DFT results

Experimentally, LiO (P63/mmc) has an optical gap of 3.0 eV (powder, 295 K, UV/Vis diffuse reflectance).
Q: What does HSE06 give for hexagonal LiO (P63/mmc)?
A: The calculated minimum vertical band gap is 4.232 eV.

Q: What does MN15-L give for LaAlTe2 (Pm) (-1.2% uniaxial strain along [001])?
A: The calculated minimum vertical band gap is 0.749 eV.

When Cu2ZnSiS4 (Pmn21) is measured, the smallest direct gap is 3.48 eV (wurtz-stannite, single crystal, E parallel to c, extrapolated to 0 K, piezoreflectance).
Task: estimate the RS-DDH result for wurtzite-stannite Cu$_{2}$ZnSiS$_{4}$.
Answer: calculated minimum vertical band gap 2.675 eV

Task: estimate the SG4 result for Ag2ZnSiO4 (Pc) (-0.5% uniaxial strain along [001]).
Answer: calculated minimum vertical band gap 0.649 eV